PET-OMat-S (machine-learned potential) gives Tl2Ga2SeTe3 [Fmm2] a volume of 31.4 Å³ per atom. PBE gives hexagonal CdZnPb [P-6m2] (at 8 GPa) a volume of 21.1 Å³ per atom. PBE gives monoclinic Al2PAs [Pm] a volume of 22.2 Å³ per atom. WC gives zinc-blende ZnS [F-43m] (-1% uniaxial strain along [111]) a volume of 19.2 Å³ per atom. Measurements on unstrained ZnS (F-43m) find a volume of 20.51 Å³/atom (diffraction). PBEsol gives monoclinic BaBiO3 [C2/m] (-1.2% biaxial strain in the (010) plane) a volume of 16.2 Å³ per atom. Experimentally, unstrained BaBiO3 (C2/m) has a volume of 16.35 Å³/atom (diffraction). r2SCAN gives rhombohedral CoNiSi4 [R-3m] a volume of 12.6 Å³ per atom. PBEsol predicts that rhombohedral Ca2Zn3O5 [R3m] has a volume of 13.9 Å³ per atom. PBE predicts that CuPt-ordered AlGaAs2 [R3m] has a volume of 23.6 Å³ per atom. PET-OMAD-S (machine-learned potential) predicts that hexagonal Sc2In [P63/mmc] (-3.6% biaxial strain in the (10-10) plane) has a volume of 21.3 Å³ per atom. PET-OMAD-S+D3(BJ) (machine-learned potential) predicts that trigonal AgInPCl [P3m1] (+4.5% biaxial strain in the (10-10) plane) has a volume of 26.0 Å³ per atom. GFN1-xTB (tight binding) predicts that rhombohedral InGaPAs [R3m] (+2.4% biaxial strain in the (0001) plane) has a volume of 25.2 Å³ per atom. r2SCAN predicts that kieserite-type MgH2SeO5 [C2/c] has a volume of 10.7 Å³ per atom. PBE+D3(BJ) gives β-GaSe [P63/mmc] (+1.6% biaxial strain in the (0001) plane) a volume of 25.1 Å³ per atom. Experiment gives unstrained GaSe (P63/mmc) a volume of 24.24 Å³/atom (diffraction). r2SCAN gives Ca4InBi [P4mm] a volume of 33.9 Å³ per atom. PBE+SOC predicts that zinc-blende MgTe has a volume of 35.0 Å³ per atom. As measured, MgTe (P63mc) has a volume of 32.42 Å³/atom (diffraction). PET-OMAD-S (machine-learned potential) gives monoclinic Ta2NbW2C5 [C2/m] (-0.75% uniaxial strain along [001]) a volume of 10.7 Å³ per atom. LDA predicts that monoclinic Ge4SSe3 [Pm] has a volume of 21.1 Å³ per atom. PET-OMat-S (machine-learned potential) predicts that tetragonal CSi5 [I-4m2] has a volume of 16.7 Å³ per atom. PBEsol gives rhombohedral MgInAlO4 [R3m] (+0.8% biaxial strain in the (0001) plane) a volume of 11.3 Å³ per atom. PET-OMat-S (machine-learned potential) predicts that rhombohedral La2ScAlO6 [R-3] (+1% biaxial strain in the (0001) plane) has a volume of 12.5 Å³ per atom. rev-vdW-DF2 gives tetragonal CaSc2ZrO6 [I-42m] (at 5 GPa) a volume of 11.8 Å³ per atom. PET-OMat-S (machine-learned potential) gives tetragonal CaSnO2 [P4mm] a volume of 19.2 Å³ per atom. r²SCAN+D3(BJ) gives alpha-SnO a volume of 17.2 Å³ per atom. In the lab, it shows a volume of 17.46 Å³/atom (diffraction). PBE gives ZrTi3O8 [Cmmm] (-0.8% biaxial strain in the (010) plane) a volume of 11.1 Å³ per atom. PBE+D3(BJ) gives monoclinic BiAsSb6Se12 [Pm] a volume of 26.0 Å³ per atom. MACE-MPA-0 (machine-learned potential) gives wurtzite BP (-1.5% uniaxial strain along [11-20]) a volume of 11.7 Å³ per atom. Measurements on unstrained BP (F-43m) find a volume of 11.77 Å³/atom (diffraction). r²SCAN+rVV10 predicts that lithium formate monohydrate (LiCH3O3) (-1.5% biaxial strain in the (001) plane) has a volume of 9.0 Å³ per atom. PBEsol predicts that orthorhombic CsAlSTe [Pmm2] has a volume of 34.9 Å³ per atom. RPBE predicts that tetragonal BaSrTi2O6 [P4mm] (+1.2% uniaxial strain along [100]) has a volume of 13.3 Å³ per atom. LDA gives hexagonal TiZrN2 [P-6m2] a volume of 10.4 Å³ per atom. TPSS gives ZrSiC2 [P63mc] a volume of 13.4 Å³ per atom. PBE predicts that cubic TcN [Pm-3m] has a volume of 10.9 Å³ per atom.